Crystal; Symmetry; measured; Theory; Remark; Formation energy [eV per atom]
CaZnAs; C2/m, monoclinic; -; OFR2; -; -0.82
Sr3PbSn2O9; P-3m1; -; r2SCAN; -; -2.26
VSiC₂; P3m1, trigonal; -; r2SCAN+D3(BJ)-ATM; doubtful: it includes the strain energy of another functional's geometry; -0.09
Ba₄SnCl₁₀; I4/m, tetragonal; -; PET-MAD-S 1.6 (machine-learned potential); -; -2.60
Ag7Al; Fmmm; -; HSE06; -; -0.03
SnTiCl₆; Fm3̄m, cubic; -; rSCAN; -; -1.45
Ir₃NiSi₂; Fmmm, orthorhombic; -; PBEsol; -; -0.48
Mg₂CdZnO₄; Pm, monoclinic; -; PBEsol+D3; -; -2.02
ScInGaAlO₆; R3, rhombohedral; -; SevenNet-0+D3(BJ) (machine-learned potential); -; -2.51
Ge₃Se; Cmcm, orthorhombic; -; r2SCAN; -; 0.33
FrAg2CuSe2; C2/m; -; PET-MAD-S 1.6 (machine-learned potential); doubtful: it relaxed to a cell whose proportions differ from the given one's by over 8%; -0.47
Co₈Mn₃AlGa₄; Pm3̄m, cubic; -; SevenNet-0 (machine-learned potential); -; -0.29
HgCdSeTe; Pmn21; -; SevenNet-l3i5 (machine-learned potential); -; -0.37
Sr₂PbO₄ (strontium orthoplumbate); I4/mmm, tetragonal; Sr2PbO4 (Pbam): formation enthalpy -1565 kJ/mol (powder, 298.15 K, isoperibol solution calorimetry in 6M HCl); LDA; doubtful: it includes the strain energy of another functional's geometry; -2.27
HfZrTi₂Pd₄Cu₄Ga₄; I4̄2m, tetragonal; -; r2SCAN; -; -0.51
Rb₂KHg₃Bi₂; R3̄m, rhombohedral; -; LDA; doubtful: it includes the strain energy of another functional's geometry; -0.15